{"compound": "monoclinic hafnium oxide", "system": "Ca_Hf–Li_i center", "method": "HSE06", "remark": "shallow levels aren't counted", "lowest stable net charge [e]": -1}
{"compound": "zircon-type LuVO4", "space_group": "I41/amd", "method": "r2SCAN", "computed Eg^dir [eV]": 3.32, "experimental value": "optical gap = 3.76 eV (at an unstated temperature, by optical absorption, on a single crystal)"}